* ordered Si₀.₅Ge₀.₅ (No. 8): DFT-PBEsol volume 21.3 Å^3/atom
* GaN, at 5 GPa: GFN1-xTB (tight binding) lowest ω_opt(Γ) (< 0 if imaginary) 95.52 cm-1
* ZrTi₂N₃ (No. 164): optB88-vdW volume 10.5 Å^3/atom
* InP (No. 187): DFT-PBE calculated energy gap 0.00 eV [experiment: InP (phase not stated): band gap 1.4 eV (at 0 or 4 K)]
* 10H-SiC (No. 156): DFT-PBEsol E_form -0.27 eV atom⁻¹ [experiment: SiC (F-43m): formation enthalpy -73.1 kJ/mol (give or take 0.033, at 298 K)]
* NbW2ZrSe8 (P3m1): PBE+D3(BJ) E_form -0.74 eV atom⁻¹
* Cs₄InNbBr₁₂ (No. 166), -0.8% uniaxial strain along [11-20]: DFT-PBE ΔE vs. the undeformed cell 0.104 meV per atom, uniaxial tensile stress (negative in compression) -0.075 GPa
* KBi₂ (No. 227): revPBE (remark: doubtful) mean density of states in a window of roughly ±0.2 eV centred on EF 0.616 states/eV per atom